Calculated properties

Task: estimate the DD-r2SCANH with spin-orbit coupling result for Ca2HfTiO6 (space group R3, rhombohedral).
Answer: calculated band gap 5.74 eV

Task: estimate the r2SCAN+rVV10 result for Sn31MoSe32 (space group Cm, monoclinic).
Answer: density 6.09 g/cm³, energy above competing phases 42 meV/atom, cohesive energy 3.57 eV/atom and states at Fermi level 0.00 per eV per atom

Q: What does GGA-PBEsol give for Ba6SrCuSn8O24 (space group Amm2)?
A: The formation energy is -2.13 eV per atom.

Task: estimate the r2SCAN meta-GGA result for a (131)-oriented surface of YSn2Ge (space group Cmcm, orthorhombic).
Answer: work function 3.90 eV

Q: What does r2SCAN+rVV10 give for a (311)-oriented surface of pyrochlore Ca2Ru2O7 (remark: may be polar)?
A: The surface energy is 1.70 J/m².

Q: What does derived from HSE06, and from the study of doping limits (r2SCAN, against HSE06's band edges) give for Zn3MoN4 (space group Pmn21)?
A: The span between the two doping limits is 2.37 eV.

Task: estimate the r2SCAN+rVV10 result for a (11-1)-oriented surface of BaSrC3 (space group Cm, monoclinic).
Answer: surface energy 0.68 J/m²

Q: What does r2SCAN+rVV10 give for Np2Te3 (space group Pnma, orthorhombic)?
A: The shear modulus is 31 GPa and the Young's modulus is 77 GPa.

Task: estimate the r2SCAN meta-GGA result for V6CoSi (space group Pm-3).
Answer: magnetic moment 0.00 μB per atom

Q: What does r2SCAN+rVV10 give for ZnBe4Te5 (space group I-4, tetragonal)?
A: The calculated least direct gap is 2.87 eV.

Task: estimate the r2SCAN meta-GGA result for a (10-10)-oriented surface of BZT (Ba3ZnTa2O9).
Answer: surface energy 1.11 J/m²

Q: What does r2SCAN+rVV10 give for HfCdB (space group P-3m1)?
A: The formation energy is -0.57 eV per atom.

Task: estimate the r2SCAN meta-GGA result for CaPbV2O8 (space group C2).
Answer: bulk modulus 100 GPa

Task: estimate the r2SCAN+rVV10 result for K2Au2TiTe4 (space group P4_2/mcm, tetragonal).
Answer: magnetic moment 0.00 μB per atom

Q: What does the study of a defect (r2SCAN+rVV10, along one configuration coordinate) give for substitutional P on the S site in LiZn8Be6AlS16 (space group P1, triclinic)?
A: The room-temperature width of the acceptor's emission band is 0.41 eV and the defect's Huang-Rhys factor is 11.8.

Q: What does r2SCANh give for NiHf(BO3)2 (space group R-3, rhombohedral) (remark: the magnetic order is undecided)?
A: The magnetic moment is 0.00 μB per atom.

Q: What does optB86b-vdW give for BiGa3O6F2 (space group Cmmm)?
A: The calculated least direct gap is 0.45 eV.

Task: estimate the r2SCAN meta-GGA result for BaLaZr3Os2SnS (space group P4/nmm, tetragonal).
Answer: magnetic moment 0.00 μB per atom

Task: estimate the r2SCAN meta-GGA result for ScIn7Ge7O24(CO4) (space group P1, triclinic).
Answer: density 5.51 g/cm³, energy above competing phases 47 meV/atom and cohesive energy 4.92 eV/atom

Q: What does r2SCAN+rVV10 give for In3Mo2Te4Se3 (space group P-6, hexagonal)?
A: The formation energy is -0.46 eV per atom.

Q: What does HSEsol give for Ag15InAl16Te8S24 (space group P1, triclinic)?
A: The calculated band gap is 1.77 eV.

Q: What does G0W0@r2SCAN give for LiSi6N4 (space group Cc, monoclinic) (start: r²SCAN)?
A: The least direct gap by G0W0 from r2SCAN is 2.66 eV and the excess of the least direct gap over the band gap by G0W0 from r2SCAN is 1.03 eV.

Task: estimate the r2SCAN meta-GGA result for a (310)-oriented surface of sulvanite-type Cu3TaSe4 (space group P-43m, cubic) (remark: may be polar).
Answer: surface energy 0.62 J/m²

Task: estimate the r2SCAN+rVV10 result for La2CoZnB (space group P4/nmm, tetragonal).
Answer: mean surface energy of the equilibrium shape 1.21 J/m², share of the equilibrium shape on its main form of face 33 %, flatness of the equilibrium shape 1.44, elongation of the equilibrium shape 1, sphericity of the equilibrium shape 0.92 and formation energy of a 5 nm particle -0.139 eV per atom

Task: estimate the HSE06 hybrid DFT result for Zn2P2S6 (space group R-3).
Answer: calculated band gap 3.17 eV
In experiments on Zn2P2S6 (C2/m), the band gap is 3.5 eV.

Task: estimate the r2SCAN meta-GGA result for Ti3Cr2Tc2 (space group R-3m).
Answer: bulk modulus 141 GPa

Q: What does HSE06 hybrid DFT give for In8Ga8Al16O47Te (space group P1)?
A: The volume is 12.0 Å³ per atom.

Q: What does r2SCAN meta-GGA give for BaAg2SiTe4 (space group I-42m, tetragonal)?
A: The calculated band gap is 0.38 eV.

Task: estimate the r2SCAN+rVV10 result for NaTlBi2Ti2O8 (space group P2_1, monoclinic).
Answer: holes' least distance to the next band, among the states near their edge 0.00 eV, hole mass in the lightest direction 0.68 mₑ, hole mass in the heaviest direction 5.40 mₑ, distance from the holes' edge to the other spin's 0.00 eV and holes' distance to the next band at their edge 0.15 eV

Q: What does r2SCAN meta-GGA give for a (100)-oriented surface of HfTiRh2 (space group I4/mmm, tetragonal)?
A: The surface energy is 1.77 J/m².

Q: What does r2SCAN+rVV10 give for Mg3TeSe2 (space group Imm2, orthorhombic)?
A: The formation energy is -1.30 eV per atom.

Q: What does RPBE give for Sc2HfIr (space group Cmcm) (compare: mixture)?
A: The volume in RPBE is 21.63 Å³ per atom and the formation energy in RPBE is -0.524 eV per atom.